crystal & space group & case & functional & volume [Å³ per atom] & experimental value \\
\hline
B2 PdMn & Pm-3m & -1.5% biaxial strain in the (110) plane & SevenNet-0 (machine-learned potential) & 15.1 & unstrained PdMn (Pm-3m): volume 15.63 Å³/atom (diffraction) \\
HfSSe & C2/m & - & r²SCAN+rVV10 & 23.9 & - \\